Simulation summary

Q: What does PET-OMat-S (machine-learned potential) give for Au₂B₃ (P6₃/mmc)?
A: The volume is 12.0 Å³/atom.

Task: estimate the PET-OMat-S (machine-learned potential) result for zircon VGdO₄ (biaxially strained by -1% in the (110) plane).
Answer: volume 14.1 Å³/atom
As measured, unstrained VGdO4 (I41/amd) has a volume of 13.86 Å³/atom (293 K, diffraction).